Calculated properties

compound; symmetry; lab value; method; atomic volume [Å³ per atom]
BaCN2; I4/mcm; -; r²SCAN; 16.3
LiCuVO4 (lithium copper vanadate); No. 74; volume 10.26 Å³/atom (diffraction); r²SCAN; 10.1
ZnRh2O5; No. 9; -; r²SCAN; 10.3
MnPdGe2; No. 31; -; r²SCAN; 15.9
HfCoPdSn; F-43m; -; r2SCAN+rVV10; 16.4
BaFeInO4; No. 7; -; r2SCAN+U; 14.4
TiIn2Ge; Cmcm; -; r²SCAN; 21.8
Y2BiSe; P63/mmc; -; r²SCAN; 28.2